rhombohedral Al$_{6}$C$_{3}$N$_{2}$ (R$\bar{3}$m), neutral carbon vacancy ($\mathrm{V_{C}}$) (4-fold site), 33-atom supercell by DFT-LDA => largest atomic spin magnetic moment 0.000 Bohr magnetons
B1 titanium carbide, (110) face, 6.1 Å thick layer by DFT (PBEsol) => workfunction 3.66 eV; vs experiment: work function = 3.7 eV ((110) face)
monoclinic In$_{6}$Ga$_{6}$P$_{9}$SbAs$_{2}$ (Pm) by DFT (PBEsol) => mass per unit volume 4.838 g/cm3, average distance from each atom to its closest neighbor 2.434 Å, a 7.046 Å, lattice parameter b 8.135 Å, unit-cell parameter c 9.927 Å, conventional unit cell angle β 90.55 degrees
ilmenite-type lithium tantalate by MACE-MPA-0 (machine-learned potential) => volume per atom 11.6 Å³/atom; vs experiment: LiTaO3 (R3c): volume = 10.56 Å³/atom (diffraction)
In2GaNAs2 (Imm2), (100) surface, 7.8 Å film by DFT (r2SCAN) => ionization potential 5.15 eV
ZrRu2 (P63/mmc) by DFT (r2SCAN) => density of electronic states g(E) within roughly 0.4 eV on either side of the Fermi level 0.947 states/eV per atom
rock-salt europium monoxide, (001) face, 9.9 Å thick layer by DFT (r2SCAN) => workfunction 2.21 eV; vs experiment: EuO (Fm-3m): work function = 2 eV
GeSiO4 (P-421m), (100) surface, 6.5 Å film by SevenNet-l3i5 (machine-learned potential) => γ$_{surf}$ 0.90 J/m²